Computed values

Compound & Symmetry & System & Functional & Remark & Result & experimental value \\
\hline
tetragonal TiVZn6 & #123 & uniaxial strain ∥ [110]: +1% & DFT (PBE) & - & density of states within about 0.2 eV of the Fermi energy 0.668 states/eV per atom; strain energy 0.604 meV per atom; uniaxial stress (+ tensile, − compressive) 1.320 GPa & - \\
orthorhombic VNCl & #65 & under 6 GPa & PBEsol+U & - & density of states within about 0.2 eV of the Fermi energy 0.082 states/eV per atom; spin polarization P close to the Fermi level 96.10 %; largest atomic spin magnetic moment 1.478 μ_B & - \\
hexagonal LaFeGe & #189 & - & r2SCAN meta-GGA & - & density of states within about 0.2 eV of the Fermi energy 0.315 states/eV per atom; spin polarization P close to the Fermi level -35.58 %; largest atomic spin magnetic moment 3.080 μ_B & - \\
fluorite-type NiSi2 & - & uniaxial strain ∥ [001]: +3.6% & DFT (PBEsol) & - & density of states within about 0.2 eV of the Fermi energy 0.295 states/eV per atom; average Fermi velocity 6.638 10⁵ m/s; strain energy 4.435 meV per atom; uniaxial stress (+ tensile, − compressive) 3.217 GPa & - \\
monoclinic ScTaSb2Cl2 & #10 & under 2 GPa & DFT (PBE) & - & density of states within about 0.2 eV of the Fermi energy 0.491 states/eV per atom & - \\
trigonal ordered ReS1.5Se0.5 & #156 & - & SCAN & - & density of states within about 0.2 eV of the Fermi energy 0.771 states/eV per atom; largest atomic spin magnetic moment 0.000 μ_B & - \\
α-Co & #194 & uniaxial strain ∥ [0001]: -1% & DFT (PBE) & - & density of states within about 0.2 eV of the Fermi energy 0.794 states/eV per atom; average Fermi velocity 3.895 10⁵ m/s; spin polarization P close to the Fermi level -62.09 %; largest atomic spin magnetic moment 1.667 μ_B & unstrained Co (P63/mmc): ordered moment 1.71 μB (powder, for Co) \\
trigonal ZrSi4C3Ge2 & #156 & - & DFT-LDA & - & density of states within about 0.2 eV of the Fermi energy 0.305 states/eV per atom & - \\
Au4InSn & R3 & - & DFT (PBEsol) & - & density of states within about 0.2 eV of the Fermi energy 0.291 states/eV per atom & - \\
rhombohedral Li4Rh2HgSi & #160 & - & optB88-vdW & - & density of states within about 0.2 eV of the Fermi energy 0.402 states/eV per atom & - \\
orthorhombic Mg2CdPb & #25 & - & TPSS & doubtful: the k-mesh, or the interpolation on it, may be too coarse & density of states within about 0.2 eV of the Fermi energy 0.354 states/eV per atom; average Fermi velocity 9.733 10⁵ m/s & - \\
orthorhombic HfSnSe4 & #65 & - & WC & - & density of states within about 0.2 eV of the Fermi energy 0.187 states/eV per atom & - \\
face-centered cubic Cu & - & - & WC & - & density of states within about 0.2 eV of the Fermi energy 0.309 states/eV per atom; average Fermi velocity 10.72 10⁵ m/s & - \\
GeSn4C5 & R3m & - & r2SCAN+rVV10 & - & density of states within about 0.2 eV of the Fermi energy 0.185 states/eV per atom & - \\
hexagonal Zr3Co3Ge2Si & #174 & - & RPBE & - & density of states within about 0.2 eV of the Fermi energy 0.682 states/eV per atom; spin polarization P close to the Fermi level 8.82 %; largest atomic spin magnetic moment 0.237 μ_B & - \\
Sn2Ga2S5 & P-3m1 & on the lattice of Ge2Ga2S5 & rev-vdW-DF2 & - & density of states within about 0.2 eV of the Fermi energy 0.173 states/eV per atom & - \\